compound, symmetry, system, measured, theory, remark, result
BaSbSe2F, P21/c, "2D sheet, 1 monolayer", -, HSE12+SOC, -, mean electron effective mass 0.26 m_e
spinel CdAl2O4, Fd-3m, -, "formation enthalpy = -2.838 eV/atom (298 K, Kubaschewski's thermochemical tables)", DFT (r2SCAN), -, formation energy -2.70 eV/atom
Cu3AsS2Se2, Fmm2, -, -, DFT (LDA), -, density of states within about 0.4 eV of the Fermi level 0.334 states/eV per atom
Fe5Co4, I4/mmm, "(110) surface, 17.8 Å film", -, DFT (r2SCAN), -, work function 4.92 eV
tantalum molybdenum rhenium sulfide (TaMoReS6), -, "Mo_S⁰ center (next to 1 Re and 2 Ta) in a sheet, 27-atom supercell", -, DFT (r2SCAN), -, net spin moment of the cell 2 μB; largest spin moment on one atom 1.860 μB
Cu6Al intermetallic, R-3m, "(10-11) facet, slab thickness = 11.2 Å", -, BEEF-vdW, -, density of states within about 0.2 eV of the Fermi level 0.330 states/eV per atom
scandium bismuth oxide (ScBi3O6), P21/c, "(010) facet, slab thickness = 12.3 Å", -, HSE12s, doubtful: the cell may not be fully relaxed, theoretical band gap 3.44 eV
D03 Fe3Ge, -, "Cu_Fe center (next to 8 Fe), Cu doping level: 4.17%", -, DFT-PBEsol, -, lattice constant a 5.635 Å; mean distance from the doped site to its 8 nearest neighbours 2.426 Å; change in volume per atom 0.180 %